First-principles data

Compound & Space group & System & Theory & Remark & Result & experiment \\
\hline
Ga$_3$Al$_3$P$_4$Sb$_2$ & #8 & neutral Ga$_{\mathrm{i}}$ center, 36 atoms/cell & HSE06 & - & theoretical widest gap near the Fermi level 1.260 eV; theoretical gap between filled and empty levels 0.000 eV & - \\
ordered W$_{0.5}$Mo$_{0.5}$S$_{0.5}$Se$_{1.5}$ & - & neutral V$_{\mathrm{Se}}$ center (site 1 of 3) in a sheet, 36 atoms/cell & PBEsol & - & theoretical widest gap near the Fermi level 1.032 eV; theoretical gap between filled and empty levels 1.032 eV & - \\
PbCd$_3$SSe$_3$ & #25 & Sb$_{\mathrm{Pb}}$ center, substituted fraction x = 1/4 & HSE06 & - & theoretical widest gap near the Fermi level 1.207 eV; theoretical gap between filled and empty levels 1.207 eV; net spin moment of the cell 1 μB; largest spin moment on one atom 0.485 μB & - \\
Na$_2$CaP$_2$O$_7$ (sodium calcium pyrophosphate) & #2 & - & HSE06 & - & theoretical widest gap near the Fermi level 6.874 eV; theoretical gap between filled and empty levels 6.874 eV & - \\
ordered Mg$_{0.5}$Zn$_{0.5}$S & #122 & neutral Mg$_{\mathrm{Zn}}$ center, 32 atoms/cell & HSE06 & - & theoretical widest gap near the Fermi level 4.034 eV; theoretical gap between filled and empty levels 4.034 eV & - \\
InGaZnO$_4$ (IGZO) & #160 & - & optB88-vdW & - & theoretical widest gap near the Fermi level 1.332 eV; theoretical gap between filled and empty levels 1.332 eV & InGaZnO4 (phase not stated): band gap = 3.4 eV \\
ordered YSc$_{0.75}$In$_{0.25}$N$_2$ & #44 & La$_{\mathrm{Y}}$ center (site 2 of 4), substituted fraction x = 1/8 & HSE06 & doubtful: the cell isn't fully relaxed & theoretical widest gap near the Fermi level 1.489 eV; theoretical gap between filled and empty levels 1.489 eV & - \\
zincblende zinc sulfide & #216 & - & HSE06 & - & theoretical widest gap near the Fermi level 3.377 eV; theoretical gap between filled and empty levels 3.377 eV & band gap = 3.7 eV (zincblende, 300 K) \\
TaN (tantalum nitride) & #109 & - & GW (G0W0@r2SCAN) & doubtful: the k-points may have missed a band edge, or a crossing of bands & theoretical widest gap near the Fermi level 0.910 eV; theoretical gap between filled and empty levels 0.910 eV & TaN (ε, hexagonal, P-62m): band gap = 0 eV (a metal, no gap) \\
ordered CdS$_{0.5}$Se$_{0.125}$Te$_{0.375}$ & #6 & As$_{\mathrm{S}}$ center (site 2 of 4), substituted fraction x = 1/8 & HSE06 & - & theoretical widest gap near the Fermi level 0.947 eV; theoretical gap between filled and empty levels 0.000 eV & - \\
Mg$_2$C (dimagnesium carbide) & #225 & Rh$_{\mathrm{Mg}}$ center, Rh doping level: 6.25% & HSE06 & - & theoretical widest gap near the Fermi level 0.503 eV; theoretical gap between filled and empty levels 0.000 eV & - \\
ordered AlTe$_{0.5}$Se$_{0.5}$ & #156 & Cd$_{\mathrm{Al}}$ center (site 2 of 4), substituted fraction x = 1/16 & DD-PBE0 & - & theoretical widest gap near the Fermi level 0.977 eV; theoretical gap between filled and empty levels 0.000 eV & - \\
Ga$_4$Al$_3$P$_3$As$_4$ & #8 & neutral As$_{\mathrm{Al}}$ center (next to 1 As and 3 P), 28 atoms/cell & r2SCAN50 & - & theoretical widest gap near the Fermi level 2.029 eV; theoretical gap between filled and empty levels 2.029 eV & - \\
orthorhombic calcium stannate & - & P$_{\mathrm{O}}$ center (next to 2 Ca and 2 Sn), substituted fraction x = 1/24 & r2SCAN & - & theoretical widest gap near the Fermi level 1.387 eV; theoretical gap between filled and empty levels 1.387 eV & undoped CaSnO3 (Pnma): band gap = 4.6 eV (powder, diffuse reflectance) \\
In$_2$Ga$_4$PAs$_5$ & #8 & neutral V$_{\mathrm{As}}$ center (site 2 of 5), 36 atoms/cell & r2SCAN+D3(BJ)-ATM & - & theoretical widest gap near the Fermi level 0.407 eV; theoretical gap between filled and empty levels 0.000 eV & - \\
MgHg$_2$Te$_3$ & #8 & - & GW (G0W0@r2SCAN) & - & theoretical widest gap near the Fermi level 1.031 eV; theoretical gap between filled and empty levels 1.031 eV & - \\